Simulation summary

In<sub>5</sub>AlAs<sub>6</sub> in P3m1, #156, neutral missing As atom (site 3 of 6), 36-atom supercell, referenced to the pure elements by MACE-MPA-0 (machine-learned potential) => defect formation enthalpy ΔH<sub>f</sub> 2.79 eV
CrB-type calcium monosilicide in Cmcm, #63 by optB88-vdW (remark: doubtful: it includes the strain energy of another functional's geometry) => enthalpy of formation -0.59 eV per atom; vs experiment: formation enthalpy = -99.21 kJ/mol (powder, 298 K, Knudsen effusion mass spectrometry and microbalance)
cubic BaSnO3 in Pm-3m by PBEsol => polycrystalline P-wave velocity 6.260 km s⁻¹, polycrystalline shear wave velocity 3.686 km s⁻¹, Debye temperature derived from elastic moduli 502.9 K; vs experiment: longitudinal speed of sound = 6150 m/s (cubic perovskite), transverse speed of sound = 3.82 km/s (polycrystal, 95% dense, 295 K, ultrasonic pulse-echo), Debye temperature = 522 K (cubic, ceramic, from elastic constants)
copper (Cu), (0001)-oriented slab, thickness ~15 Å, Pd replacing the outermost Cu atoms by PBEsol => density of electronic states g(E) within roughly 0.2 eV on either side of the Fermi level 0.384 states/eV per atom
L12 Ni<sub>3</sub>Fe, (1 1 1) surface, 10.2 Å thick film by vdW-DF-C09 => density of electronic states g(E) within roughly 0.2 eV on either side of the Fermi level 0.867 states/eV per atom, spin polarization near the Fermi level -62.19 %, largest local magnetic moment (spin contribution) 2.923 μB
bcc chromium metal, (1 1 0) surface, 22.1 Å thick film by RPBE (remark: doubtful) => electron work function 4.40 eV; vs experiment: Cr (Im-3m): work function = 4.5 eV (in vacuum)
AlB<sub>5</sub>N<sub>6</sub> in Cm, #8, N-site C (site 3 of 6), 1 of 24 replaced by LDA => substitution energy E<sub>sub</sub> 4.58 eV
tetrasodium orthosilicate (Na<sub>4</sub>SiO<sub>4</sub>) in P-1, #2 by r2SCAN => theoretical largest eigenvalue gap in the neighborhood of the Fermi level 3.931 eV, theoretical HOMO-LUMO gap 3.931 eV
copper monoselenide (CuSe) in P4/nmm, #129, two-dimensional structure, 1 monolayer by PBEsol+D3(BJ)+SOC => electron work function 5.62 eV
GaAlAsP in Cm, #8, (0 1 0) surface, 5.9 Å thick film by r2SCAN => ionization energy 5.62 eV
tetratantalum hafnium pentacarbide (HfTa<sub>4</sub>C<sub>5</sub>) in R-3m, #166 by PBEsol => B<sub>0</sub> 325 GPa
magnesium metasilicate (MgSiO<sub>3</sub>) in C2/m, #12, (1 0 0) surface, 18.5 Å thick film by PBE+D3(BJ) => theoretical min. direct gap 4.738 eV; vs experiment: bulk MgSiO3 (enstatite, Pbca): band gap = 8.8 eV (300 K, normal-incidence specular reflectance)
CuTaS<sub>3</sub> in Pnma, #62 by PBEsol => theoretical min. direct gap 0.343 eV; vs experiment: band gap = 1.24 eV (photoluminescence)
epsilon-Cu<sub>3</sub>Sn in Pmmn, #59, (1 0 0) surface, 4.3 Å thick film by PBEsol => electron work function 4.59 eV
L12 Fe<sub>3</sub>Pt, (1 1 1) surface, 4.3 Å thick film by PBE => density of electronic states g(E) within roughly 0.2 eV on either side of the Fermi level 1.237 states/eV per atom, spin polarization near the Fermi level -71.60 %, largest local magnetic moment (spin contribution) 2.850 μB
Ga<sub>3</sub>AsP<sub>2</sub> in P2<sub>1</sub>, #4, Ga-site Si (site 2 of 3), 1 of 12 replaced by PBEsol (remark: doubtful) => substitution energy E<sub>sub</sub> 1.12 eV
SnPbGe2 in Pm by PET-MAD-S 1.6 (machine-learned potential) => Debye temperature derived from elastic moduli 196.9 K
CuAu-ordered AlGaN<sub>2</sub> by rSCAN (remark: doubtful: it includes the strain energy of another functional's geometry) => energy of mixing ΔE<sub>mix</sub> (reference states: GaN and AlN, both in space group F-43m) 0.561 meV/atom
cadmium orthosilicate (Cd<sub>2</sub>SiO<sub>4</sub>) in Fd-3m, #227 by HSE06@PBE => theoretical VBM–CBM gap 2.83 eV
Y2Al2GeSi in Amm2, (010) surface, 4.0 Å film by PBEsol => surface energy σ 1.34 J/m2
2H-WSSe by PBE+D3(BJ) => cell volume per atom 18.6 Å^3/atom
NbWS2Se2 in P-6m2, neutral S vacancy, 24-atom cell by LDA (remark: doubtful: the average over energy may be far from the value at the Fermi level itself, and can even change the other way) => density of electronic states g(E) within roughly 0.4 eV on either side of the Fermi level 0.493 states/eV per atom
NbWTe4 in Cm, sheet, 2 layers by vdW-DF-cx => density of electronic states g(E) within roughly 0.2 eV on either side of the Fermi level 0.556 states/eV per atom
Sr2ZrTiO6 in I4/m by SevenNet-0 (machine-learned potential) => cell volume per atom 13.3 Å^3/atom